* (010) Ge1 O4 Si1 surface (Cmmm, #65), 9.3 Å film: rev-vdW-DF2 valence band maximum below the vacuum level 7.8 eV
* Mg1 O1, (10-10)-oriented slab, about 12 Å thick, with Zn for the outermost Mg: DFT (PBE) valence band maximum below the vacuum level 5.7 eV
* Hf1 S4 Zr1 (C2/m, #12), 2D sheet, 1 layer: DFT-LDA valence band maximum below the vacuum level 6.5 eV
* (10-10) wurtzite AlAs surface, 10.4 Å film: DFT (PBEsol) valence band maximum below the vacuum level 5.4 eV [experiment: AlAs (F-43m): ionisation energy 6 eV]
* Hf1 Se8 Sn3 (P2/m, #10), 2D sheet, 1 layer: PBE+D3(BJ) valence band maximum below the vacuum level 5.8 eV
* (11-20) Al1 As4 Ga3 surface (P3m1, #156), 8.0 Å film: r2SCAN meta-GGA valence band maximum below the vacuum level 5.5 eV
* galena (PbS) (Fm-3m), (001) surface, 11.8 Å film: vdW-DF-C09 valence band maximum below the vacuum level 4.6 eV [experiment: PbS (Fm-3m): ionisation energy 5 eV (photoemission threshold)]
* (11-20) Al1 Ga3 N4 surface (P3m1, #156), 4.8 Å film: WC valence band maximum below the vacuum level 5.6 eV
* (11-20) Na1 P1 Sn1 surface (P6_3mc, #186), 3.9 Å film: TPSS valence band maximum below the vacuum level 3.8 eV
* Ge2SiC (P3m1), (11-20) surface, 8.8 Å film: DFT (PBEsol) valence band maximum below the vacuum level 4.5 eV
* (001) orthorhombic ZnSb surface, 8.1 Å film: r2SCAN meta-GGA valence band maximum below the vacuum level 4.8 eV
* (010) Cd1 Hg2 S4 Zn1 surface (Cm, #8), 4.1 Å film: PBE+D4 valence band maximum below the vacuum level 5.9 eV
* Bi2 S1 Se1 Te1 (R3m, #160), 2D sheet, 2 layers: PBE+D3(BJ) (remark: doubtful) valence band maximum below the vacuum level 5.4 eV
* In3 S1 Se2 (Cm, #8), 2D sheet, 2 layers: rev-vdW-DF2 (remark: doubtful) valence band maximum below the vacuum level 6.1 eV
* rhombohedral BiI3 (R-3), sheet, 3 layers: PBE0@PBE valence band maximum below the vacuum level 7.2 eV [experiment: BiI3 (R-3): ionisation energy 6 eV (film, ultraviolet photoelectron spectroscopy)]
* (110) zinc-blende GaN surface (F-43m, #216), 7.9 Å film: HSE06@PBE valence band maximum below the vacuum level 6.6 eV [experiment: GaN (P63mc): ionisation energy 7.5 eV (p-type; sum of electron affinity and band gap)]
* α-Ga2O3 (R-3c), (0001) surface, 9.0 Å film: WC valence band maximum below the vacuum level 7.0 eV
* ScInN2 (P4/mmm), (110) surface, 11.3 Å film: DFT (PBE) valence band maximum below the vacuum level 3.7 eV
* orthorhombic GeS, 2D sheet, 1 layer: DFT-LDA valence band maximum below the vacuum level 5.2 eV [experiment: GeS (orthorhombic layered, Pnma): ionisation energy 5.74 eV (XPS)]
* PbF2 (Fm-3m), (111) surface, 13.8 Å film: DFT (PBE) valence band maximum below the vacuum level 6.6 eV
* Al1 P1, (110)-oriented slab, about 12 Å thick, with Sb for the outermost P: DFT (PBE) valence band maximum below the vacuum level 4.4 eV
* (11-20) Al1 Ga1 N2 surface (P3m1, #156), 9.5 Å film: DFT-LDA valence band maximum below the vacuum level 6.1 eV
* greenockite (CdS), (11-20) face, 8.3 Å film: PBE+D3 valence band maximum below the vacuum level 6.1 eV [experiment: CdS (P63mc): ionisation energy 7.26 eV (photoemission)]
* (11-20) Ge2 Se1 Sn1 Te2 surface (P3m1, #156), 4.2 Å film: DFT (PBE) valence band maximum below the vacuum level 4.8 eV
* Bi1 Sc1 Se1 Te2, 2D sheet: DFT (PBE) valence band maximum below the vacuum level 5.3 eV
* (110) Li1 N3 Si2 surface (Cmc2_1, #36), 13.7 Å film: PBE+D3 valence band maximum below the vacuum level 5.5 eV
* (110) Cl2 Cs1 Rb1 surface (P4/mmm, #123), 6.7 Å film: DFT (PBEsol) valence band maximum below the vacuum level 5.8 eV
* (11-20) CuPt-ordered In2AsSb surface, 4.5 Å film: r2SCAN meta-GGA valence band maximum below the vacuum level 5.2 eV
* α-PbO2-type SnO2 (Pbcn), (100) surface, 7.2 Å film: HSE06 hybrid DFT valence band maximum below the vacuum level 9.1 eV [experiment: SnO2 (rutile, P42/mnm): ionisation energy 8.5 eV]
* orthorhombic tridymite (SiO2) (C222_1, #20), (110) face, 8.7 Å film: DFT (PBEsol) valence band maximum below the vacuum level 8.3 eV [experiment: SiO2 (amorphous): ionisation energy 9.4 eV]
* In3PAsSb (Cm), (010) surface, 4.4 Å film: WC valence band maximum below the vacuum level 5.0 eV
* (11-20) Al1 As1 Ga1 N1 surface (P3m1, #156), 3.6 Å film: DFT (PBEsol) valence band maximum below the vacuum level 5.5 eV